Suzuki-type Li6FeCl8: theory against experiment

Lattice constant a: measured: 10.293 Å (powder, X-ray diffraction); 10.311 Å (neutron powder diffraction) | calculated: DFT-PBE 10.31 Å; DFT-r2SCAN 10.2 Å